Calculated properties

Formula & Symmetry & Case & observed & Theory & Remark & Result \\
\hline
Co$_4$Fe & R$\bar{3}$m & - & - & SevenNet-l3i5 (machine-learned potential) & - & VRH shear modulus G 49.88 GPa; Hill-averaged Young's modulus 135.8 GPa; elastic stiffness coefficient c$_{11}$ 331.3 GPa; elastic stiffness coefficient c$_{12}$ 113.7 GPa; elastic stiffness coefficient c$_{13}$ 53.77 GPa; elastic stiffness coefficient c$_{33}$ 367.3 GPa \\
O$_7$PV$_3$ & R3m & - & - & GGA-PBEsol & - & elastic stiffness coefficient c$_{44}$ 72.72 GPa; highest spin moment of any atom 1.577 Bohr magnetons; ν$_H$ 0.380; v$_L$ (polycrystal) 7.466 km s⁻¹; transverse sound velocity v$_t$ of the polycrystalline aggregate 3.282 km s⁻¹; Debye characteristic temperature from elastic data 488.8 K \\
Ta5Mo2 & - & (0001) film, about 13 Å thick ({111} on the underlying cubic axes) & - & HSE & - & calculated band gap E$_g$ 0.00 eV \\
Ge$_2$O$_{16}$Si$_4$SnZr & Cm & - & - & MACE-MPA-0 (machine-learned potential) & - & ΔH$_f$ -2.39 eV atom⁻¹ \\
As$_4$CoNi$_3$Y$_2$ & C222 & - & - & GGA-PBEsol & doubtful: it relaxed to a cell whose proportions differ from the given one's by over 8% & density of electronic states g(E) within roughly 0.4 eV on either side of the Fermi level 0.526 states/eV per atom; spin polarisation of the electronic states near the Fermi level -12.98 %; highest spin moment of any atom 0.520 Bohr magnetons \\
As$_4$Ga$_5$InN$_2$ & Pm & selenium-on-arsenic substitution (SeAs) (site 3 of 4), 1 in 8 & - & BEEF-vdW & doubtful: it includes the strain energy of another functional's geometry & substitution energy E$_{sub}$ -0.42 eV \\
Sr3HfV2O9 & P-3m1 & Bi substituting for V, 1 in 4 & - & BEEF-vdW & - & density of electronic states g(E) within roughly 0.4 eV on either side of the Fermi level 0.154 states/eV per atom; spin polarisation of the electronic states near the Fermi level 64.65 %; net spin magnetic moment per cell 2 Bohr magnetons; highest spin moment of any atom 0.980 Bohr magnetons \\
CoIrMo$_6$ & Pm$\bar{3}$ & - & - & GGA-PBEsol & - & volume 14.6 Å3/atom \\
Ni$_3$Si (trinickel silicide) & I4/mmm & neutral vacancy on the silicon sublattice (VSi), 32-atom cell & - & r²SCAN & - & average outward movement of the atoms coordinating the defect site -0.005 angstrom; largest atomic shift in the host crystal 0.080 angstrom \\
CdCl$_2$ (cadmium dichloride) & R$\bar{3}$m & 2D form, 2 layers & bulk CdCl2 (R-3m): band gap = 6.4 eV (single crystal, near-normal-incidence reflectance) & HSE06@PBE & - & calculated E$_g$^dir 5.094 eV \\
F$_6$LiPdRb & P312 & - & - & PET-MAD-S 1.6 (machine-learned potential) & - & incompressibility 29 GPa \\
Ir4Rh & C2/m & - & - & r²SCAN & - & cell length a 8.575 angstrom; unit-cell parameter b 3.833 angstrom; c-axis lattice parameter 6.063 angstrom \\